DFT results

1. triclinic BaCr2(P2O7)2 (space group No. 2): HSE06 largest magnitude of the magnetisation integrated over one Cr-centred atomic sphere 2.44 μ_B
2. hexagonal Zr6FePd2 (space group No. 189): r2SCAN unscreened free-electron (Drude) plasma energy 2.84 eV, minimum Drude plasma frequency over polarization directions 2.07 eV, lowest-energy plasmon 12.32 eV, plasmonic figure of merit −ε′/ε″ at 633 nm 0.25, solar energy absorption of an opaque layer 36 %, visible light transmittance of a 10 nm film 22 %
3. tetragonal U3Si (space group No. 140): r2SCAN U 6d partial density of states at the Fermi level per eV per U atom 0.28, U 5f partial density of states at the Fermi level per eV per U atom 1.68, Si 3p partial density of states at the Fermi level per eV per Si atom 0.12
4. Sc3Rh2Ge4 (space group C2/m): r2SCAN elastic constant C11 172 GPa, elastic constant C12 104 GPa, elastic constant C13 66.2 GPa, elastic constant C22 193 GPa, elastic constant C23 77.0 GPa, elastic constant C33 225 GPa
5. MgZn2O3 (space group Cc): r²SCAN + SOC electronic band gap at the r2SCAN+SOC level 2.03 eV; vs experiment: MgZn2O3 (alloy, P63mc): band gap 3.99 eV (film, optical transmission)
6. trigonal BaAcNpO6 (space group No. 163): r2SCAN energy above the convex hull 109 meV atom⁻¹, cohesion energy 6.11 eV atom⁻¹, mass per unit volume 6.91 g/cc, energy of formation including the spin-orbit interaction -3.154 eV atom⁻¹
7. Rb2BiTe2 (space group Cmc21): r²SCAN+rVV10 mean Bader basin volume V_Bader of Rb 31.0 Å³, mean Bader basin volume V_Bader of Bi 39.3 Å³, mean Bader basin volume V_Bader of Te 54.6 Å³
8. orthorhombic TmPtGa (space group No. 62): r2SCAN bulk modulus 130 GPa
9. triclinic K3Pu2O5F2 (space group No. 2): r²SCAN+U 2p orbital population per O atom (occupied states) 4.7, occupied O 2p band centre relative to the VBM -2.46 eV, 2p orbital population per F atom (occupied states) 5.6, occupied F 2p band centre relative to the VBM -4.26 eV
10. orthorhombic TlGd2Cu3S5 (space group No. 63): r2SCAN 6s orbital population per Tl atom (occupied states) 1.9, occupied Tl 6s band centre relative to the VBM -4.81 eV, 6p orbital population per Tl atom (occupied states) 0.9, 5d orbital population per Gd atom (occupied states) 2.0, 4f orbital population per Gd atom (occupied states) 7.1, occupied Gd 4f band centre relative to the VBM -4.75 eV
11. NiPdPt (space group Cmcm): r2SCAN absorptive part of the interband relative permittivity at 3 eV 13, absorptive part of the interband relative permittivity at 5 eV 4.6
12. triclinic ZnIn2SeS3 (space group No. 1): r²SCAN+rVV10 effective hole mass 6° away from the [11−1] direction 0.30 m₀, hole mass 25° off the (010) normal 1.3 m₀, effective hole mass 26° away from the [1−10] direction 3.0 m₀
13. monoclinic Li2MnHfS4 (space group No. 10): r2SCAN cohesive energy Ec including the spin-orbit interaction 4.57 eV atom⁻¹
14. ScZnGa (space group P-6m2): r2SCAN spectral reflectance R(λ) at 450 nm 42 %, spectral reflectance R(λ) at 550 nm 46 %, spectral reflectance R(λ) at 633 nm 49 %, spectral reflectance R(λ) at 650 nm 50 %
15. tetragonal Ba2Ag4Ga3Al (space group No. 115): r2SCAN mean Bader basin volume V_Bader of Ba 26.7 Å³, mean Bader basin volume V_Bader of Ag 25.4 Å³, mean Bader basin volume V_Bader of Ga 21.1 Å³, mean Bader basin volume V_Bader of Al 16.8 Å³
16. hexagonal LaSi10 (space group No. 194): r2SCAN absorptive part of the interband relative permittivity at 3 eV 27, absorptive part of the interband relative permittivity at 5 eV 8.9
17. RbVBP2O8(OH) (space group P21/c): r²SCAN+U shifted to the HSE06 gap nb(589 nm) 1.60, 589 nm refractive index along an indicatrix axis inclined at 32° to a 1.63, n (λ = 589 nm, E at 20° to c) 1.66
18. NaGeO(PO4) (space group C2/c): r²SCAN shifted to the HSE06 gap photon energy at which the direct absorption coefficient reaches 1 μm⁻¹ 6.09 eV, calculated onset energy in excess of the band gap Eg 0.43 eV, photon energy at which the direct absorption coefficient reaches 10 μm⁻¹ 6.94 eV, optical absorption coefficient for vertical transitions at a wavelength of 589 nm 0.00 per μm, ideal PCE at 0.5 μm absorber thickness (direct transitions only) 0.0 %
19. Ti4C2PS (space group P-6m2): r2SCAN Re(ε) at 633 nm 3.6, imaginary part of the dielectric constant at a wavelength of 633 nm 19
20. hexagonal Zr4C2BiAs (space group No. 187): r2SCAN perceptual lightness L* 78, a* (CIELAB colour) -1, color parameter b* 15, chroma (C*ab) 15
21. LaRhAl4Si2 (space group P4/mmm): r2SCAN free-carrier plasma frequency 3.79 eV, root-mean-square Fermi velocity 5.65 ×10⁵ m/s, ρλ 21.1 ×10⁻¹⁶ Ω m², ħω_p,min 3.11 eV, largest principal value of ωp 4.09 eV, ρλ along the most favorable axis 18.5 ×10⁻¹⁶ Ω m²
22. ZnRhF6 (space group P-31c): r2SCAN average volume per atom 12.0 A^3/atom
23. cubic NaSrB12 (space group No. 225): r2SCAN perceptual lightness L* 38, a* (CIELAB colour) -3, color parameter b* -24, chroma (C*ab) 25
24. orthorhombic KSrCrO4 (space group No. 62): r²SCAN+U Vzz at the K nucleus 1.21 ×10²¹ V/m², ηQ(K) 0.54, magnitude of CQ(K) 1.77 MHz, frequency of the uppermost K NQR line 0.928 MHz, Vzz at the Sr nucleus -6.50 ×10²¹ V/m², ηQ(Sr) 0.89
25. monoclinic Y8RhPd2 (space group No. 12): r2SCAN logarithmic volume derivative of the magnetic moment -0.83, bulk modulus under hydrostatic loading 58.5 GPa
26. monoclinic Rb3Cd2CrCl9 (space group No. 12): r²SCAN+U+rVV10 shifted to the HSE06 gap 589 nm index of refraction with vibration direction nearly normal to (001) 1.80, nb(589 nm) 1.81, 589 nm refractive index along an indicatrix axis inclined at 7° to a 2.00
27. Mn2Ru4GaGe (space group R-3m): r2SCAN E_form -0.36 eV atom⁻¹
28. tetragonal Zr4NiCu (space group No. 97): r2SCAN rigidity modulus 16.2 GPa, E 46.6 GPa, Poisson's ratio ν 0.43, mass per unit volume 7.23 g/cc, bulk modulus under hydrostatic loading 116 GPa, AU 1.4
29. monoclinic Pd3CuZn6 (space group No. 11): r2SCAN mean Bader basin volume V_Bader of Pd 17.0 Å³, mean Bader basin volume V_Bader of Cu 12.8 Å³, mean Bader basin volume V_Bader of Zn 12.2 Å³
30. orthorhombic Ta3MoSe2S6 (space group No. 44): r²SCAN+rVV10 magnetization M 0.00 Bohr magnetons per atom
31. tetragonal SrPdAgAs2 (space group No. 129): r2SCAN absorption cross section per unit volume of a small sphere in water from 400 to 700 nm 26 μm²/μm³, absorption cross section per unit volume of a small sphere in water from 700 to 1350 nm 6.9 μm²/μm³
32. BiTaO4 (space group C2/c): r2SCAN NN Ta–O separation 1.94 Å, NN Bi–O separation 2.34 Å